Within hybrid DFT (HSE06), IrAg2BaF8 (#10) (under biaxial strain of +4.5% in the (100) plane) is found to have a largest local magnetic moment (spin contribution) of 0.807 μB. VIn3O6 (R3) (spins alternating (10-10) planes) was studied in mBEEF, where its largest local magnetic moment (spin contribution) equals 1.889 μB. WCuCa2O6 (#12) (with the lattice vectors of Sr2CuWO6) was studied in DFT (r2SCAN), where its largest local magnetic moment (spin contribution) equals 0.669 μB. Co10Cu2MoW3 (#123) (under 7.5 GPa) was studied in v2-sregTM (remark: doubtful: a reported test of magnetic order or of stability may not show what is said of it), where its largest local magnetic moment (spin contribution) equals 1.271 μB. Ca2Co2CuO5 (Amm2) (+2% biaxial strain in the (001) plane, other dimensions held) was studied in DFT (r2SCAN), where its largest local magnetic moment (spin contribution) equals 2.259 μB, its energy relative to the unstrained structure equals 10.25 meV/atom and its half-trace of the in-plane stress tensor (compression negative) equals 4.368 GPa. VPt2S6 (R-3) (spins alternating (10-11) planes) was studied in PBEsol+SOC, where its largest local magnetic moment (spin contribution) equals 1.167 μB and its largest single-atom μ_orb (magnitude) equals 0.066 μB. Within hybrid DFT (HSE06), Cu2CoI4 (Fmm2) is found to have a largest local magnetic moment (spin contribution) of 2.561 μB and a median energy of optical excitations of 7.754 eV. Zr4CrCN4 (Imm2) was studied in hybrid DFT (HSE06), where its largest local magnetic moment (spin contribution) equals 2.905 μB. NaPuCO5 (P63/mmc) (+3.6% biaxial strain in the (11-20) plane) was studied in MVS, where its largest local magnetic moment (spin contribution) equals 3.271 μB. Ca2Cu2Cr2TeS5 (Pm) was studied in hybrid DFT (HSE06), where its largest local magnetic moment (spin contribution) equals 3.117 μB. AlB2-type MnB2 (P6/mmm) (+1.12% shear strain between [1-100] and [0001]) was studied in DFT (PBEsol) (remark: doubtful: the result may have an error that comes from the set-up or the analysis), where its largest local magnetic moment (spin contribution) equals 2.127 μB. Experimentally, unstrained MnB2 (P6/mmm) has an ordered moment of 2.6 μB (powder, for Mn, neutron diffraction). AlFeLa2O6 (#123) was studied in DFT (r2SCAN), where its largest local magnetic moment (spin contribution) equals 4.017 μB. Within DFT (r2SCAN), 1:2 ordered perovskite Nb2NiBa3O9 is found to have a largest local magnetic moment (spin contribution) of 1.687 μB. In the lab, it shows an ordered moment of 1.81 μB (for Ni, 2 K, neutron powder diffraction). Within HSE03, V3MoO8 (#10) is found to have a largest local magnetic moment (spin contribution) of 1.321 μB. Within TM, Cr2OSBr2 (Pmmn) (at 1.5 GPa) is found to have a largest local magnetic moment (spin contribution) of 2.974 μB. Within rVV10, C4H12Br2CuN20 (P4nc) (remark: doubtful: two programs disagree under rVV10) is found to have a largest local magnetic moment (spin contribution) of 0.631 μB. MnMg2Se3 (#44) (uud spin arrangement) was studied in MS-PBEl, where its largest local magnetic moment (spin contribution) equals 4.374 μB and its energy difference ΔE with respect to the FM-initialised solution equals -28.35 meV per Mn atom. Within revTPSS, RuNa2Br6 (#148) is found to have a largest local magnetic moment (spin contribution) of 1.423 μB. TaFeSr2O6 (#123) ((001)-plane biaxial strain: +3%, cell clamped out of plane) was studied in LAK, where its largest local magnetic moment (spin contribution) equals 4.196 μB. Within WC, WMnSrO6 (#149) is found to have a largest local magnetic moment (spin contribution) of 2.679 μB. Pu2SOBr2 (#115) was studied in rev-vdW-DF2+U+SOC, where its largest local magnetic moment (spin contribution) equals 4.747 μB and its largest single-atom μ_orb (magnitude) equals 3.124 μB. GaRuCl6 (#148) ((0001)-plane biaxial strain: +3%, cell clamped out of plane) was studied in DFT (r2SCAN), where its largest local magnetic moment (spin contribution) equals 0.771 μB, its energy relative to the unstrained structure equals 9.461 meV/atom and its half-trace of the in-plane stress tensor (compression negative) equals 2.213 GPa. FeGa2BiO6 (#146) (with the lattice vectors of BiIn2FeO6) was studied in PBEsol+SOC, where its largest local magnetic moment (spin contribution) equals 3.918 μB and its largest single-atom μ_orb (magnitude) equals 0.024 μB. C12H14MnN4O14 (#2) was studied in PBE0-1/3, where its largest local magnetic moment (spin contribution) equals 4.533 μB.